Computed values

Crystal	Space group	Theory	Remark	Atomic volume [Å^3/atom]	experimental value
Co9CuPd2	Immm	HSE12s	doubtful: the cell isn't fully relaxed	13.5	-
Pb3Si5Ge8	R3m	DFT (PBEsol)	-	24.8	-
Ga2AlP2As	I-4m2	DFT (PBEsol)	-	21.0	-
MgZn	R-3m	MACE-MPA-0 (machine-learned potential)	-	19.1	-
GaInAs2	Cm	DFT (PBEsol)	-	25.3	-
BaHfV2O8	P-3m1	DFT (PBEsol)	-	16.3	-
AuAg2Pd6Mg3	C2/m	hybrid DFT (HSE06)	-	16.0	-
Zr4SiC2P	P-6m2	DFT (PBEsol)	-	15.6	-
InRu3SiGe	I4/mmm	DFT (r2SCAN)	-	14.1	-
In2GaP3	Cmc21	DFT (r2SCAN)	-	23.8	-
D019 Ir3Mo	-	PET-OMAD-S (machine-learned potential)	-	14.2	volume 14.29 Å³/atom (diffraction)
AlAuCa	P-62m	DFT (r2SCAN)	-	21.3	-